{"formula": "alpha-molybdenum diboride", "sg": "P6/mmm, #191", "case": "(11-20) surface, 13.6 Å slab", "xc": "DFT (r2SCAN)", "density of electronic states g(E) within roughly 0.2 eV on either side of the Fermi level [states/eV per atom]": 0.499}
{"formula": "ordered In0.5Al0.5N", "case": "(11-20) slab, around 8 Å in thickness, indices relative to the ordered structure's axes, outermost In exchanged for Ga", "xc": "hybrid DFT (HSE06)", "calculated energy gap [eV]": 2.47}
{"formula": "iron monoboride", "sg": "Cmcm, #63", "xc": "PET-OMat-S (machine-learned potential)", "V/N [Å³/atom]": 8.0, "measured": "FeB (Pnma): volume = 8.23 Å³/atom (300 K, diffraction)"}
{"formula": "beta-yttrium disilicate", "sg": "C2/m, #12", "xc": "PET-OMat-S (machine-learned potential)", "V/N [Å³/atom]": 13.3, "measured": "volume = 12.92 Å³/atom (280 K, diffraction)"}
{"formula": "wurtzite silicon carbide", "case": "(10-10) surface, 21.4 Å thick hydrogen-passivated film", "xc": "DFT (PBE)", "IP [eV]": 4.92}
{"formula": "YGaSc3InN6", "sg": "Cm", "xc": "LAK", "calculated energy gap [eV]": 1.74}
{"formula": "MoAl5", "sg": "R-3c", "case": "neutral Mo-on-Al antisite (next to 10 Al and 2 Mo), 48-atom cell, Al-rich", "xc": "DFT (r2SCAN)", "ΔEf [eV]": 2.39}
{"formula": "Bi2Cl5F", "sg": "I4/mmm", "xc": "PET-MAD-S 1.6 (machine-learned potential)", "bulk modulus B [GPa]": 39}